| Compound | Symmetry | System | measured | Functional | Result |
|---|---|---|---|---|---|
| CoCu2 | I4/mmm | (001) facet, thickness t = 22.5 Å | - | DFT-PBE | net magnetic moment 0.5 μB/atom |
| TiN (titanium mononitride) | - | (110)-oriented film, ca. 8 Å thick, outermost titanium exchanged for hafnium | - | DFT-PBE | density of states within about 0.2 eV of the Fermi level 0.541 states/eV per atom |
| TiSnS4 | C2/m | two-dimensional (2D) nanosheet, 1L | - | optB88-vdW | formation energy -0.9 eV/atom |
| L12 MnNi3 | Pm-3m | - | volume = 11.60 Å³/atom (diffraction) | DFT-PBEsol | volume 11 Å³/atom |